Within PBEsol+D3(BJ), antifluorite Mg2C (-2.25% biaxial strain in the (001) plane) is found to have a volume of 12.3 Å^3/atom.

Within PET-OMat-S (machine-learned potential), tetragonal UNi2P2 in I4/mmm is found to have a volume of 13.9 Å^3/atom.

Within r2SCAN, Au2AlGaO4 in R-3m is found to have a volume of 11.6 Å^3/atom.

Within PBEsol, tetragonal Nb8Au in I4/mmm is found to have a volume of 17.5 Å^3/atom.

Within PBEsol, trigonal Ba2CaO3 in P-3m1 is found to have a volume of 18.2 Å^3/atom.

Within SevenNet-l3i5 (machine-learned potential), tetragonal Ni3IrPt4 in I4/mmm is found to have a volume of 13.9 Å^3/atom.

hexagonal KSrCO3F in P-6m2 (-2% biaxial strain in the (0001) plane) was studied in PET-OMAD-S (machine-learned potential), where its volume equals 15.4 Å^3/atom. In experiments on unstrained KSrCO3F (P-6m2), the volume is 16.07 Å³/atom (293 K, diffraction).

trigonal Ca3Au2Hg2Sb4 in P-3m1 was studied in PBEsol, where its volume equals 26.1 Å^3/atom.

orthorhombic Au3InSb2 in Cmcm was studied in PET-OMAD-S (machine-learned potential), where its volume equals 22.7 Å^3/atom.

trigonal H2Cd2O3 in P-3m1 was studied in LDA, where its volume equals 10.4 Å^3/atom.

orthorhombic Y5NbZn6 in Immm was studied in PBEsol, where its volume equals 20.4 Å^3/atom.

rhombohedral W6Os7 in R-3m was studied in PBEsol, where its volume equals 15.2 Å^3/atom.

cubic Ba2ScAuS6 in Fm-3m was studied in MACE-MPA-0 (machine-learned potential), where its volume equals 24.8 Å^3/atom.

cubic TeSe2 in Pa-3 was studied in r²SCAN+D3(BJ), where its volume equals 26.7 Å^3/atom.

tetragonal Sr2CuO2Cl2 in I4/mmm was studied in rev-vdW-DF2, where its volume equals 17.6 Å^3/atom. Measurements on Sr2CuO2Cl2 (I4/mmm) find a volume of 17.63 Å³/atom (diffraction).

Within AM05, tetragonal SiGe in P-4m2 is found to have a volume of 21.5 Å^3/atom.